Lattice constant a: theory against experiment

LiH2N (I-4)
- expt.: 5.01 Å (tetragonal)
- expt.: 5.034 Å (tetragonal)
- expt.: 5.043 Å (diffraction)
- expt.: 5.016 Å (tetragonal)
- calculated, PBE+D3(BJ): 4.853 Å

Gd3Al5O12 (Ia-3d)
- expt.: 12.113 Å (garnet, X-ray diffraction)
- calculated, DFT-PBEsol: 12.08 Å

SrGa2H2 (P-3m1)
- expt.: 4.393 Å (diffraction)
- calculated, DFT-PBE: 4.433 Å
- calculated, DFT-r2SCAN: 4.378 Å
- calculated, DFT-PBEsol: 4.354 Å

AlH3 (R-3c)
- expt.: 4.449 Å (powder)
- calculated, PBE0: 4.415 Å
- calculated, DFT-HSE06: 4.407 Å
- calculated, DFT-r2SCAN: 4.425 Å
- calculated, DFT (LDA): 4.295 Å
- calculated, DFT-PBEsol: 4.338 Å